ZrIr (Pm3̄m) by DFT-PBEsol => V/N 17 Å3/atom [experiment: volume 18.26 Å³/atom (diffraction)]
RbTbSe₂ (R3̄m) by LAK => V/N 32 Å3/atom [experiment: volume 30.37 Å³/atom (153 K, diffraction)]
YCu₂ (Imma) by r²SCAN+D3 => V/N 17 Å3/atom [experiment: volume 18.07 Å³/atom (diffraction)]
SrCd₂Sb₂ (P3̄m1) by vdW-DF3-opt2 => V/N 30 Å3/atom [experiment: volume 30.04 Å³/atom (diffraction)]
natalyite (NaVSi₂O₆) by r²SCAN+rVV10 => V/N 11 Å3/atom [experiment: volume 10.67 Å³/atom (diffraction)]
IrSe2 (Pnma) by AM05 => V/N 19 Å3/atom [experiment: volume 19.35 Å³/atom (diffraction)]
alpha-As by r²SCAN+D3 => V/N 22 Å3/atom [experiment: volume 21.52 Å³/atom (299 K, diffraction)]
antifluorite Mg₂Pb by vdW-DF2 => V/N 30 Å3/atom [experiment: volume 26.62 Å³/atom (diffraction)]
Cs2CdSn3Se8 (P212121) by r²SCAN+D3 => V/N 34 Å3/atom [experiment: volume 33.44 Å³/atom (293 K, diffraction)]
half-Heusler MnIrSn by optB86b-vdW => V/N 19 Å3/atom [experiment: volume 19.69 Å³/atom (diffraction)]
Li₂GeO₃ (Cmc2₁) by HSEsol => V/N 10 Å3/atom [experiment: volume 10.66 Å³/atom (diffraction)]
AlOCl (Pmmn) by MS2 => V/N 16 Å3/atom [experiment: volume 16.71 Å³/atom (diffraction)]
cotunnite-type BaI₂ by HSE06+D3 => V/N 40 Å3/atom [experiment: volume 42.18 Å³/atom (diffraction)]
Zn₂MoO₄(SeO₃) (P2₁) by rVV10 => V/N 14 Å3/atom [experiment: volume 13.87 Å³/atom (293 K, diffraction)]
NaSb (P2₁/c) by DFT (r2SCAN) => V/N 30 Å3/atom [experiment: volume 29.80 Å³/atom (diffraction)]
Ba₂HgS₅ (Pnma) by SCAN => V/N 28 Å3/atom [experiment: volume 27.67 Å³/atom (293 K, diffraction)]